Calculated properties

| formula | symmetry | system | functional | remark | result | experimental value |
|---|---|---|---|---|---|---|
| L10 PtZn | P4/mmm | -3.6% biaxial strain in the (001) plane | MACE-MPA-0 (machine-learned potential) | - | E_strained − E_unstrained 29.60 meV atom⁻¹; mean in-plane normal stress in the tension-positive convention -9.391 GPa | - |
| rutile SnO2 | P42/mnm | +2% biaxial strain in the (001) plane | PBE+D3 | without LO-TO splitting | highest Γ-point phonon frequency 668 cm-1 | unstrained SnO2 (rutile, P42/mnm): highest zone-centre phonon 776 cm⁻¹ (B2g Raman) |
| Si2CGe | P-4m2, tetragonal | -3% [100] uniaxial strain | DFT-PBE | doubtful | E_strained − E_unstrained -0.533 meV atom⁻¹ | - |
| InScN2 | P3m1, trigonal | - | GW (G0W0 from PBE) | - | theoretical band gap Eg 2.15 eV | - |
| rocksalt indium arsenide | Fm-3m, cubic | - | DFT-PBE | - | N(E) within ~0.2 eV of EF 0.606 states/eV per atom; average vF 8.012 10⁵ m/s; Voigt–Reuss–Hill shear modulus 25.20 GPa; aggregate Young's modulus Y (VRH) 66.56 GPa; elastic stiffness coefficient c11 128.6 GPa; elastic stiffness coefficient c12 28.46 GPa | InAs (F-43m): Young's modulus 74 GPa; InAs (zincblende, F-43m): shear modulus 31.4 GPa (isotropic polycrystal average) |
| molybdenum mononitride | P6_3/mmc, hexagonal | +0.8% [0001] uniaxial strain | DFT-r2SCAN | - | volume 10.1 A^3/atom | unstrained MoN (P63mc): volume 10.01 Å³/atom (diffraction) |
| InAlN2 | R-3m, rhombohedral | - | PET-MAD-S 1.6 (machine-learned potential) | - | formation enthalpy -0.57 eV atom⁻¹ | - |
| Tl2Cr3TaO8 | R-3m | - | PBE+U | - | formation enthalpy -2.07 eV atom⁻¹ | - |
| rocksalt yttrium nitride | Fm-3m, cubic | +1.6% biaxial (001) strain at constant perpendicular cell length | DFT-r2SCAN | - | mean nearest-neighbor separation 2.448 Å; shortest N–neighbor distance in the first coordination shell 2.448 Å; first-shell N bond distance (max.) 2.487 Å | - |
| Pb5C3Ge2 | P3m1, trigonal | under 1.5 GPa | DFT-r2SCAN | - | theoretical band gap Eg 0.00 eV | - |
| BaCaTi2O6 | Imm2, orthorhombic | +2% biaxial (001) strain at constant perpendicular cell length | DFT-PBEsol | - | effective mass of electrons 1.56 m₀ | - |
| NiAs-type titanium arsenide | - | - | PET-OMat-S (machine-learned potential) | - | volume 17.8 A^3/atom | - |
| TlAg2PS4 | I-42m, tetragonal | - | DFT-PBE | - | formation enthalpy -0.27 eV atom⁻¹ | - |
| WRu | P-6m2 | - | DFT-PBEsol | without LO-TO splitting | highest Γ-point phonon frequency 168 cm-1 | - |
| RbAu3S2 | C2/m, monoclinic | - | PET-MAD-S 1.6 (machine-learned potential) | - | formation enthalpy -0.41 eV atom⁻¹ | - |
| SnGe2Si3N8 | Pm | - | SevenNet-0 (machine-learned potential) | - | volume 12.3 A^3/atom | - |
| Ga2AlN3 | P3m1, trigonal | - | PBE0@PBE | - | theoretical band gap Eg 4.29 eV | Ga2AlN3 (alloy, P63mc): band gap 4.09 eV (film, photoluminescence peak) |
| Sc2YAl3N6 | C2/m | - | DFT-PBE | - | formation enthalpy -1.25 eV atom⁻¹ | - |
| MgYGaO4 | I4mm, tetragonal | - | DFT-PBE | - | min. optical phonon freq. at Γ (imag. as negative) -204.3 cm-1; orientationally averaged electronic relative permittivity εr,∞ 4.255 | - |
| molybdenum disulfide | - | free-standing 2D crystal | DFT-PBEsol | without LO-TO splitting | highest Γ-point phonon frequency 475 cm-1 | - |
| Mo3WS4Se4 | - | free-standing 2D crystal | DFT-PBE | doubtful | ionization energy 5.19 eV | - |
| In2GaAlP4 | I-4 | -1% biaxial strain in the (100) plane | PET-MAD-S 1.6 (machine-learned potential) | - | E_strained − E_unstrained 1.307 meV atom⁻¹; mean in-plane normal stress in the tension-positive convention -0.984 GPa | - |
| Li7TaO6 | R3, rhombohedral | +1.5% [1-100] uniaxial strain | DFT-PBEsol | doubtful | effective mass of electrons 2.53 m₀ | - |
| Tl2PbSnF6 | P4/mmm, tetragonal | - | DFT-r2SCAN | - | density 6.722 g/cc; mean nearest-neighbor separation 2.523 Å; length of lattice vector a 4.721 Å; cell parameter along the c axis 9.405 Å; average nearest-neighbor distance at the 12-coordinate Tl site 3.334 Å | - |
| FePdAgIn | F-43m, cubic | under 2 GPa | DFT-PBEsol | - | density of states at the Fermi energy 0.696 states/eV per atom; average vF 4.017 10⁵ m/s; spin polarization near the Fermi level -53.54 %; max. atomic spin moment ms 3.051 μ_B | - |
| IrCo2PdSi8 | P4/mmm | - | DFT-PBE | - | density 6.195 g/cc; mean nearest-neighbor separation 2.355 Å; length of lattice vector a 3.847 Å; cell parameter along the c axis 11.61 Å; average nearest-neighbor distance at the 8-coordinate Ir site 2.469 Å | - |
| MgFe2B2 | I4/mmm, tetragonal | - | PET-OMat-S (machine-learned potential) | not the ground state; without LO-TO splitting | highest Γ-point phonon frequency 586 cm-1 | - |
| SiGe15 | P3m1, trigonal | under biaxial strain of +2% in the (0001) plane | DFT-PBEsol | - | lattice strain perpendicular to the (0001) planes -0.830 % | - |
| PtMnSTe | R3m | - | vdW-DF-cx | doubtful: it includes the strain energy of another functional's geometry | formation enthalpy -0.12 eV atom⁻¹ | - |
| Y2InGaS6 | P-6m2, hexagonal | under 3 GPa | DFT (LDA) | - | volume 21.9 A^3/atom | - |
| wurtzite beryllium selenide | - | - | PBE+D2 | - | volume 17.1 A^3/atom | - |
| In3P2Sb | P3m1 | +2% biaxial strain in the (0001) plane | DFT (LDA) | - | theoretical band gap Eg 0.00 eV | - |